Simulation summary

Compound & Symmetry & Case & Theory & Remark & Result & measured \\
\hline
Mg$_3$Co$_8$InB$_8$ & P$\bar{1}$, no. 2 & - & DFT-r2SCAN & - & formation energy per atom -0.17 eV per atom & - \\
TaVO$_5$ & Pnma, no. 62 & - & r²SCAN+U & - & formation energy per atom -2.79 eV per atom & - \\
Lu2Hf2O7 & Ama2 & - & DFT-HSE06 & - & formation energy per atom -3.62 eV per atom & - \\
8H-SiC & - & - & an optimally tuned hybrid & - & calculated electronic band gap 2.99 eV & band gap 2.86 eV (8H, indirect, exciton gap) \\
EuInCl$_3$ & Cmcm, no. 63 & - & r²SCAN+rVV10 & the magnetic order is undecided & magnetization M 1.40 μB/atom & - \\
NiHf$_3$S$_6$ & R3, no. 146 & - & DFT-r2SCAN & - & V/N 20.0 A^3/atom & - \\
Ni$_5$Zn$_3$GaAs & P4mm, no. 99 & - & r²SCAN+rVV10 & - & V/N 12.3 A^3/atom & - \\
CuInHfS$_4$ & P4$_1$22, no. 91 & - & DFT-r2SCAN & - & optical dielectric constant calculated with r2SCAN 9.23 & - \\
Na$_3$CaMg$_5$Al$_3$P$_8$ & P1, no. 1 & - & derived from HSE06, and from the study of doping limits (r²SCAN, against HSE06's band edges) & - & width of the Fermi-level window between the doping limits 0.94 eV & - \\
Tc$_3$Co & Pmm2, no. 25 & - & DFT-r2SCAN & - & formation energy per atom 0.03 eV per atom & - \\
In$_8$Al$_8$SbAs$_{15}$ & P222$_1$, no. 17 & - & r²SCAN+rVV10 & - & crystal density 4.83 g/cm^3; energy above the convex hull of competing phases 13 meV/atom; cohesive energy 3.58 eV per atom & - \\
CuAu-type NiPt & - & - & DFT-r2SCAN & - & magnetization M 0.65 μB/atom & NiPt (disordered, Fm-3m): saturation moment per atom 0.25 μB (disordered, vibrating sample magnetometer) \\
Li$_2$GdScNb$_{20}$O$_{32}$ & P1, no. 1 & - & DFT-r2SCAN & - & formation energy per atom -2.55 eV per atom & - \\
TaW3Ir4Pt4 & Amm2 & - & DFT-r2SCAN & - & formation energy per atom -0.36 eV per atom & - \\
CaCN2 & R-3m & - & G0W0 with the Bethe-Salpeter equation (from r²SCAN) & estimated for the indirect exciton, with the direct one at 5.79 eV & calculated optical gap E$_{opt}$ from G_0W_0 plus the Bethe-Salpeter equation 5.09 eV & - \\
orthorhombic SiS$_2$ & Ibam, no. 72 & - & r²SCAN+rVV10 & - & V/N 24.2 A^3/atom & volume 24.65 Å³/atom (diffraction) \\
(110)-oriented Mg$_3$Sc$_2$Hf$_3$O$_3$N$_5$ surface & P4/mmm, no. 123 & - & DFT-r2SCAN & - & specific surface energy 1.38 J m⁻² & - \\
KTlO2 & R-3m & - & DFT-HSE06 & - & calculated electronic band gap 2.11 eV & - \\
Ag$_8$Cd$_3$MnGe$_4$Te$_8$Se$_8$ & C2, no. 5 & - & r²SCAN+rVV10 & - & formation energy per atom -0.25 eV per atom & - \\
Al18AsN17 & Fmm2 & - & r²SCANh & - & formation energy per atom -1.48 eV per atom & - \\
(111)-oriented SrY$_2$PO$_2$N$_3$ surface & Fmm2, no. 42 & - & DFT-r2SCAN & may be polar & specific surface energy 1.87 J m⁻² & - \\
(210)-oriented spinel Li$_2$NiMn$_3$O$_8$ surface & - & - & DFT-r2SCAN & - & specific surface energy 1.63 J m⁻² & - \\
YbSc4O6 & Cmcm & (130) surface & RPBE & - & adsorption energy of intact N$_2$ (RPBE) -0.81 eV & - \\
Mo$_2$Pd & C2/m, no. 12 & - & DFT-r2SCAN & - & crystal density 10.72 g/cm^3; energy above the convex hull of competing phases 34 meV/atom; cohesive energy 5.13 eV per atom; density of states at the Fermi energy 0.66 per eV per atom & - \\